[MACE-MPA-0+D3(BJ) (machine-learned potential)] In2GeHfO7 (space group Cm): shear modulus (Hill average) = 38.25 GPa, Young's modulus (Hill average) = 102.7 GPa, Poisson's ratio (Hill average) = 0.343, longitudinal speed of sound in a polycrystal = 5.062 km/s, transverse speed of sound in a polycrystal = 2.475 km/s, elastic Debye temperature = 340.8 K
[DFT-PBE] FePtPd (space group P3m1), with the lattice vectors of FePtNi: net moment = 1.19 μB per atom
[MACE-MPA-0 (machine-learned potential)] wurtzite gallium arsenide (space group P63mc): bulk modulus = 66 GPa [lab value: GaAs (F-43m): bulk modulus = 75.4 GPa (single crystal, 298 K, from single-crystal elastic constants)]
[PBE+D3(BJ)] BiSbTe3 (space group Cm), P = 2 GPa: longest distance from Sb to its first shell of neighbours = 3.236 Å, change in volume = -5.212 %
[WC] zincblende silicon carbide (remark: doubtful: it includes the strain energy of another functional's geometry): energy relative to the P3m1 structure = -1.03 meV/atom
[PET-MAD-S 1.6 (machine-learned potential)] WC-type tantalum arsenide, (0001) biaxial strain, ε = -1.5% (remark: without LO-TO splitting): top optical phonon = 258 cm⁻¹ [lab value: unstrained TaAs (non-centrosymmetric body-centred tetragonal, I41md): highest zone-centre phonon = 260.9 cm⁻¹ (single crystal, 300 K, polarized Raman scattering)]
[DFT (LDA)] Co2NiCu (space group P-6m2): net moment = 1.01 μB per atom
[PET-OMat-S (machine-learned potential)] Co2Cu (space group P-3m1), -1.5% biaxial strain in the (0001) plane: energy relative to the unstrained cell = 6.357 meV/atom, mean in-plane stress, positive in tension = -6.260 GPa
[DFT-PBEsol] IrCo5 (space group Cmmm), -3% uniaxial strain along [100]: longest distance from Co to its first shell of neighbours = 2.561 Å, mean transverse strain = 1.219 %
[GFN1-xTB (tight binding)] ordered MoS0.5Se1.5 (space group P3m1), (0001) biaxial strain, ε = -1% (remark: doubtful: it relaxed to a cell whose proportions differ from the given one's by over 8%): calculated smallest direct gap = 1.022 eV
[DFT-PBE] ScFeGe (space group P-62m), biaxially strained by +1% in the (10-10) plane, cell otherwise fixed: mean distance to the nearest neighbour = 2.598 Å, shortest distance from Ge to its first shell of neighbours = 2.478 Å, longest distance from Ge to its first shell of neighbours = 2.795 Å
[SevenNet-0 (machine-learned potential)] CuAu-ordered Ga2PAs (space group P-4m2) (remark: without LO-TO splitting): top optical phonon = 315 cm⁻¹
[DFT-PBEsol] ReMnAl2Ge2 (space group P-4m2): volume = 15.6 Å³ per atom
[DFT-PBEsol] CoCu3 (space group C2/m): energy of formation = 0.13 eV per atom
[DFT-PBE] Fe6BP (space group C2): volume = 10.5 Å³ per atom
[PET-MAD-S 1.6 (machine-learned potential)] Li2AgPd (space group Fm-3m): lowest optical phonon at the zone centre (negative if imaginary) = 115.5 cm⁻¹
[DFT (LDA)] Cs2NaFeF6 (space group Fm-3m): volume = 15.2 Å³ per atom [lab value: volume = 16.68 Å³/atom (diffraction)]
[PET-OMat-S (machine-learned potential)] ZrTiVSi3 (space group Amm2) (remark: without LO-TO splitting): top optical phonon = 373 cm⁻¹
[DFT-r2SCAN] ordered Hf0.6Zr0.4N (space group R-3m), uniaxial strain ∥ [1-100]: +2%, transverse dimensions constant: density of states within about 0.2 eV of the Fermi level = 0.323 states/eV per atom, energy relative to the unstrained cell = 6.413 meV/atom, uniaxial stress, positive in tension = 8.986 GPa
[WC] ordered CdS0.5Se0.5 (space group C2/m), (100) biaxial strain, ε = +1.5%: energy relative to the unstrained cell = 3.052 meV/atom, mean in-plane stress, positive in tension = 1.597 GPa
[DFT-PBE] MnCoPtPd (space group Pmm2), -1% uniaxial strain along [100]: density of states within about 0.4 eV of the Fermi level = 1.036 states/eV per atom, largest spin moment on one atom = 3.600 μB, energy relative to the unstrained cell = 1.112 meV/atom, uniaxial stress, positive in tension = -2.417 GPa
[rSCAN] Hf3BC2 (space group I4/mmm), P = 4 GPa: density of states within about 0.2 eV of the Fermi level = 0.252 states/eV per atom
[DFT-PBE] Mg2TiGeO6 (space group R3), (0001) biaxial strain, ε = -1.6%: strain normal to the (0001) plane = 1.021 %
[DFT-PBEsol] Zn6S3SeTe2 (space group P3m1), (0001) biaxial strain, ε = +0.8%: hole mass (harmonic mean over directions) = 0.291 m_e, energy relative to the unstrained cell = 0.880 meV/atom, mean in-plane stress, positive in tension = 0.972 GPa